formula & space group & system & method & remark & result & experiment \\
\hline
TiWCN & Pmm2 & - & DFT (LDA) & doubtful: it includes the strain energy of another functional's geometry & formation energy -0.74 eV/atom & - \\
trigonal Se & - & +2% biaxial strain in the (0001) plane & DFT (LDA) & - & theoretical band gap 0.42 eV & unstrained Se (hexagonal, P3121): band gap 1.74 eV (300 K, direct) \\
FeNbO4 & Cmmm & no spin & DFT (PBEsol) & - & lattice constant a 6.337 Å; lattice constant b 6.444 Å; lattice constant c 2.977 Å; density 5.812 g/cm³; mean distance to the nearest neighbour 1.916 Å & - \\
C15 V$_{2}$Ta & - & - & DFT (PBEsol) & - & volume 14.6 Å³/atom & volume 15.29 Å³/atom (diffraction) \\
MoTiS$_{4}$ & P$\bar{6}$m2, #187 & -0.5% uniaxial strain along [1-100] & rev-vdW-DF2 & - & theoretical band gap 0.00 eV & - \\
SnSiGe$_{2}$ & P3m1, #156 & +2% biaxial strain in the (0001) plane & PW91+SOC & - & density of states within about 0.2 eV of the Fermi level 0.079 states/eV per atom & - \\
Mo$_{3}$Nb$_{2}$HfN$_{6}$ & P$\bar{6}$m2, #187 & P-6m2 order with 0% unlike pairs & DFT (PBEsol) & - & density 9.913 g/cm³; mean distance to the nearest neighbour 2.163 Å & - \\
SnMn$_{6}$GeC$_{2}$ & P4/mmm, #123 & -1.5% biaxial strain in the (001) plane & DFT (PBEsol) & - & density of states within about 0.2 eV of the Fermi level 0.699 states/eV per atom; spin polarisation near the Fermi level -38.87 %; largest spin moment on one atom 1.044 μB; energy relative to the unstrained cell 8.872 meV/atom; mean in-plane stress, positive in tension -9.013 GPa & - \\
CuLi$_{2}$Br$_{3}$ & P$\bar{3}$m1, #164 & - & PET-MAD-S 1.6 (machine-learned potential) & - & volume 20.0 Å³/atom & - \\
Mo$_{2}$SeTe$_{3}$ & P3m1, #156 & - & rev-vdW-DF2 & - & volume 24.0 Å³/atom & - \\
monoclinic HfO$_{2}$ & P2$_{1}$/c, #14 & +1.5% biaxial strain in the (100) plane & DFT (PBE) & - & lattice constant a 5.110 Å; lattice constant b 5.296 Å; lattice constant c 5.423 Å; density 9.665 g/cm³; strain normal to the (100) plane -1.105 % & HfO2 (P21/c): a = 5.116, b = 5.172, c = 5.295 Å (on the paper's own axes); unstrained HfO2 (monoclinic, baddeleyite type, P21/c): density 10.108 g/cm³ (298 K, X-ray density) \\
Al2AsP & P3m1 & +1.5% biaxial strain in the (10-10) plane & DFT (PBE) & - & lowest optical phonon at the zone centre (negative if imaginary) 90.20 cm⁻¹; mean electronic relative permittivity 8.903 & - \\